DFT results

cubic AlP by r2SCAN → direction-averaged optical dielectric constant 7.324, n$_{avg}$ (long-wavelength limit, mean over directions) 2.706, birefringence n$_∥$ − n$_⊥$ relative to the optic axis 0.000 [lab value: electronic permittivity 7.54, refractive index 3.03 (near the band-gap wavelength)]
orthorhombic C$_5$H$_5$Br$_2$N (Pca2$_1$), at 1.5 GPa by r2SCAN+D3(BJ) → lattice constant a 14.04 Å, lattice constant b 4.228 Å, lattice constant c 10.49 Å, mass per unit volume 2.550 g/cc, average nearest-neighbor distance ⟨d$_{NN}$⟩ 1.234 Å, shortest N–X distance (X in the first shell) 1.058 Å [lab value: C5H5Br2N (Pca21): a = 14.273, b = 4.601, c = 10.753 Å (297 K, diffraction, on the paper's own axes)]
monoclinic Pt$_2$K$_2$RbCsTe$_4$ (C2), +1% biaxial strain in the (010) plane by DD-r2SCANH+SOC → theoretical band gap 1.93 eV
tetragonal Pd$_3$Co (P4/nmm), on the lattice of CoNi3 by r2SCAN → net magnetization 0.59 μ_B/atom [lab value: unstrained Pd3Co (phase not stated): saturation moment per atom 0.84 μB]
tetragonal ZnPd$_2$Ni$_4$Mo (P$\bar{4}$m2) by MACE-MPA-0 (machine-learned potential) → V/N 12.9 Å³ per atom
Ir2CuAl4 (R-3m) by SCAN (remark: doubtful: it includes the strain energy of another functional's geometry) → ΔE$_f$ -0.88 eV atom⁻¹
trigonal Sn$_2$PbS$_3$ (P$\bar{3}$m1) by PBEsol → wavenumber of the lowest-lying optical phonon at the Brillouin zone centre (negative if imaginary) 44.93 cm^-1
tetragonal Nb$_2$ZnLaO$_7$Cl (P4/mmm) by r2SCAN (remark: doubtful) → hole effective mass (harmonic mean over directions) 1.530 mₑ
Ni3In2Se2 (R-3m), +1% uniaxial strain along [1-100] by TPSS → average DOS within approximately ±0.2 eV of the Fermi level 0.542 states/eV per atom, strain-induced change in total energy 0.394 meV per atom, axial stress under uniaxial loading (tensile positive) 0.900 GPa
monoclinic FeCaOSe (P2$_1$) by PBEsol → ΔE$_f$ -1.53 eV atom⁻¹
monoclinic HfSc$_5$N$_6$ (C2/m), -0.5% uniaxial strain along [100] by HSE06 → average DOS within approximately ±0.4 eV of the Fermi level 0.103 states/eV per atom
tetragonal TaFeBa$_2$O$_6$ (P4/mmm) by PBEsol+DMFT (remark: not the ground state) → largest long-lived d-shell local moment in the paramagnetic state 4.646 μB, maximum instantaneous local moment of a d shell 4.681 μB
monoclinic Mo$_4$W$_2$Nb (C2/m), at 16 GPa by r2SCAN+rVV10 → average DOS within approximately ±0.2 eV of the Fermi level 0.440 states/eV per atom
SrPdBr6 (R-3) by SevenNet-l3i5 (machine-learned potential) → bulk modulus B$_0$ 19 GPa
triclinic CuGeSiP$_3$ (P1), Cm order with 71% unlike pairs by r2SCAN → lattice constant a 3.727 Å, lattice constant b 5.318 Å, lattice constant c 6.449 Å, mass per unit volume 3.863 g/cc, average nearest-neighbor distance ⟨d$_{NN}$⟩ 2.247 Å
C8H6O4S2W (P-1), at 2 GPa by rVV10 → effective mass of electrons 3.24 mₑ